First-principles data

CaF2 (Fm-3m, cubic)
functional: MACE-MPA-0 (a learned potential that was trained on PBE), at its own relaxed structure and not DFT's
formation energy: -3.91 eV per atom
measured: formation enthalpy = -1219.6 kJ/mol (fluorite, 298 K)

layered CoLiO2
functional: optB88-vdW, Reuss's bound, as under hydrostatic pressure
bulk modulus: 148 GPa
measured: bulk modulus = 141 GPa (layered rhombohedral (O3), powder, 300 K, high-pressure synchrotron XRD)

chalcostibite CuSbS2
functional: r2SCAN+D3
formation energy: -0.32 eV per atom
measured: formation enthalpy = -126.9 kJ/mol (powder, 298 K, EMF with a Cu+ solid electrolyte)

YbAgGe (P-62m)
functional: SCAN
bulk modulus: 81 GPa

malayaite (SnCaSiO5)
functional: r2SCANh
low-frequency dielectric constant: 17.1
measured: static permittivity = 11.4 (polycrystal, microwave dielectric measurement)

FeGdO3 (Pnma, orthorhombic)
functional: GGA-PBE
low-frequency dielectric constant: 59.8

Fe3P (I-4, tetragonal)
functional: LAK
net magnetic moment μ: 2.12 μB/atom
measured: saturation moment per atom = 1.381 μB (magnetization extrapolated to infinite field and 0 K)

InSmBa2Te5 (Cmc21, orthorhombic), cell and ions relaxed in r2SCAN+rVV10
functional: HSE06 hybrid DFT
remark: 4f levels left out
theoretical band gap: 1.34 eV

InCsTe2 (C2/c, monoclinic)
functional: PBE0
formation energy: -0.91 eV per atom

zinc-blende CuF
functional: MS2
volume per atom: 13.8 Å³ per atom

Bi2I4O13 (P212121, orthorhombic)
functional: PBE0
theoretical min. direct gap: 5.38 eV

C16 Zr2Ni (I4/mcm)
functional: revPBE
longitudinal sound velocity: 4.42 km s⁻¹
v_T: 1.60 km s⁻¹
T_Debye: 198 K
measured: longitudinal speed of sound = 4.3 km/s (tetragonal CuAl2-type, 300 K, ultrasonic sound velocity), transverse speed of sound = 1.801 km/s (tetragonal CuAl2-type, 300 K, ultrasonic sound velocity), Debye temperature = 228 K (polycrystal, 295 K, from elastic constants, from measured room-temperature speeds of sound)

tetragonal MoSrO4
functional: optB86b-vdW
longitudinal sound velocity: 5.03 km s⁻¹
v_T: 2.73 km s⁻¹
T_Debye: 368 K
measured: longitudinal speed of sound = 5.079 km/s (Hill average from single-crystal elastic constants, ultrasonic pulse), transverse speed of sound = 2.712 km/s (Hill average from single-crystal elastic constants, ultrasonic pulse), Debye temperature = 373 K (calorimetric, relaxation calorimetry)

aragonite-type SrCO3
functional: optB88-vdW
bulk modulus: 65 GPa
measured: bulk modulus = 58 GPa (strontianite, isothermal, pressure derivative assumed 4, DAC compression)

YbAs (Fm-3m)
functional: AM05
C33: 162 GPa
C44: 17.2 GPa
C66: 17.2 GPa
measured: C44 = 47 GPa (NaCl structure, single crystal, Brillouin scattering)

CaZn2 (Imma)
functional: OFR2
G_iso: 27.8 GPa
E_iso: 71.0 GPa
ν (polycrystalline): 0.275
C11: 120 GPa
C12: 17.1 GPa
C13: 40.8 GPa

SnGeS3 (P21/c, monoclinic)
functional: r2SCAN+rVV10
volume per atom: 24.5 Å³ per atom
measured: volume = 24.47 Å³/atom (diffraction)

KZn4B3O9 (P2/c, monoclinic), using the r²SCAN-relaxed structure
functional: PBEsol-1/2
theoretical band gap: 5.60 eV

Ag2Mo2O7 (P-1)
functional: HSE06 hybrid DFT
remark: it relaxed far from the starting structure
low-frequency dielectric constant: 14.4
measured: static permittivity = 13.3 (ceramic, microwave frequency, sintered at 460 °C)

orthoferrite SmFeO3 (Pnma), on the r2SCAN+U structure
functional: LC-ωPBE
remark: 4f levels left out
theoretical band gap: 8.88 eV
measured: optical gap = 2.06 eV

gamma-AlTi
functional: DFT-LDA
bulk modulus: 128 GPa
measured: AlTi (γ, P4/mmm): bulk modulus = 110 GPa (298 K)

CrVO4-type VInO4
functional: r2SCANh
unit cell dimension a: 5.726 angstrom
unit-cell parameter b: 8.504 angstrom
c: 6.623 angstrom
measured: a = 5.733, b = 8.501, c = 6.559 Å (powder XRD, on the paper's own axes)

Bi2Ca (Cmcm, orthorhombic)
functional: revPBE
longitudinal sound velocity: 2.69 km s⁻¹
v_T: 1.43 km s⁻¹
T_Debye: 148 K
measured: Debye temperature = 157 K (orthorhombic ZrSi2 type, single crystal, calorimetric, low-temperature specific heat in 500 Oe)

AlNaGe (P4/nmm, tetragonal)
functional: RPBE
volume per atom: 22.5 Å³ per atom
measured: volume = 21.46 Å³/atom (diffraction)

Zn2CaN2 (P-3m1, trigonal)
functional: HSE06+D3
theoretical min. direct gap: 2.08 eV
measured: band gap = 1.9 eV (crystalline Zn2CaN2, powder, 300 K, optical absorption)

empressite (AgTe)
functional: HSE06+D3
theoretical min. direct gap: 0.95 eV
measured: band gap = 0.73 eV (orthorhombic)

defect stannite In2HgTe4, cell and ions relaxed in r2SCAN+rVV10
functional: QSGW with the vertex
theoretical min. direct gap: 1.43 eV
measured: band gap = 0.9 eV (defect stannite, single crystal, 300 K, direct, E perpendicular to c, electroreflectance)

Pb2Nb2O15Se4 (C2/c, monoclinic), using the r²SCAN-relaxed structure
functional: LC-ωPBE
theoretical band gap: 8.94 eV
measured: Pb2Nb2O15Se4 (monoclinic): band gap = 3.15 eV

cubic SrF2 (Fm-3m)
functional: r2SCAN+D4
low-frequency dielectric constant: 6.6
measured: static permittivity = 6.46 (at 300 K, by the method of substitution, on single crystals)

Mn2Al3Si3O11(OH)3 (P21/m)
functional: vdW-DF2
unit cell dimension a: 8.839 angstrom
unit-cell parameter b: 5.876 angstrom
c: 9.911 angstrom
unit cell parameter beta: 109.26 °

ZrO2 (P42/nmc)
functional: HSE06+D3
formation energy: -3.62 eV per atom
measured: ZrO2 (baddeleyite, P21/c): formation enthalpy = -1097.5 kJ/mol (298 K)

rock-salt TiC
functional: DFT-LDA
volume per atom: 9.7 Å³ per atom
measured: volume = 10.13 Å³/atom (diffraction)